Mg4BrClI6 [Cm]
functional: rVV10
bulk modulus: 19 GPa

W2TaN3 [P63mc]
functional: PBEsol
bulk modulus: 292 GPa

Cd8SeTe7 [P-42m]
functional: Stillinger-Weber (force field)
bulk modulus: 44 GPa

HgIn4As4Te [R3m]
functional: SevenNet-l3i5+D3(BJ) (machine-learned potential)
bulk modulus: 50 GPa

RhNbTa2 [P4/mmm]
functional: PBEsol
bulk modulus: 229 GPa

GaCuRh2 [Fm-3m]
functional: PET-OMAD-S (machine-learned potential)
bulk modulus: 199 GPa

Zn3HgCd3Te7 [R3m]
functional: PBEsol
bulk modulus: 44 GPa

TaNbTiN3 [Cm]
functional: PET-OMAD-S (machine-learned potential)
bulk modulus: 290 GPa

In2Mg3Se6 [R3]
functional: PET-OMat-S+D3(BJ) (machine-learned potential)
bulk modulus: 34 GPa

MgLa2Hg3 [P4/mmm]
functional: PET-OMAD-S (machine-learned potential)
bulk modulus: 52 GPa

CuInSSe [Cc]
functional: PET-OMAD-S (machine-learned potential)
bulk modulus: 65 GPa

SnIrNb [F-43m]
functional: LDA
bulk modulus: 199 GPa

Zr3Hf3As3P2N [Cm]
functional: PET-OMAD-S (machine-learned potential)
bulk modulus: 141 GPa

Hf2GeSb3 [P-4m2]
functional: PBEsol
bulk modulus: 103 GPa

Sr2MnZnO2S2 [Cm]
functional: PBEsol
bulk modulus: 68 GPa

MoNb2W3 [P4/mmm]
functional: HSE06
bulk modulus: 273 GPa

Ga2Ag3Ca [Cmmm]
functional: PBEsol
bulk modulus: 80 GPa

V8Se3S [I4mm]
functional: rVV10
bulk modulus: 77 GPa

KCuAgBiCl6 [R3]
functional: PET-OMAD-S (machine-learned potential)
bulk modulus: 10 GPa

ScInAu2Se3S [P1]
functional: PET-MAD-S 1.6 (machine-learned potential)
bulk modulus: 36 GPa

ZnPd2Sc3 [P4/mmm]
functional: HSE06
bulk modulus: 99 GPa

TiZrHf2N4 [Pmmm]
functional: SevenNet-l3i5 (machine-learned potential)
bulk modulus: 257 GPa

In7P2As5 [R3m]
functional: PET-OMAD-S (machine-learned potential)
bulk modulus: 55 GPa

MoCaS4 [I41/a]
functional: PBEsol
bulk modulus: 43 GPa

AlZr2O [P63/mmc]
functional: PBEsol
bulk modulus: 149 GPa

Fr6Te2SeS [P3]
functional: PBEsol
bulk modulus: 13 GPa

InAl3SbAs3 [P3m1]
functional: PET-OMAD-S (machine-learned potential)
bulk modulus: 59 GPa

GeSn4C [Cm]
functional: PET-OMAD-S (machine-learned potential)
bulk modulus: 61 GPa

Cs2KOI [P4/mmm]
functional: PBEsol
bulk modulus: 18 GPa

Ti3N4 [C2/m]
functional: PBEsol
bulk modulus: 225 GPa
measured: Ti3N4 (I-43d): bulk modulus 290 GPa (X-ray P-V equation of state in a diamond anvil cell)

Al3In5P8 [Cm]
functional: PBEsol
bulk modulus: 74 GPa

In2GaSb3 [P3m1]
functional: PET-OMat-S (machine-learned potential)
bulk modulus: 38 GPa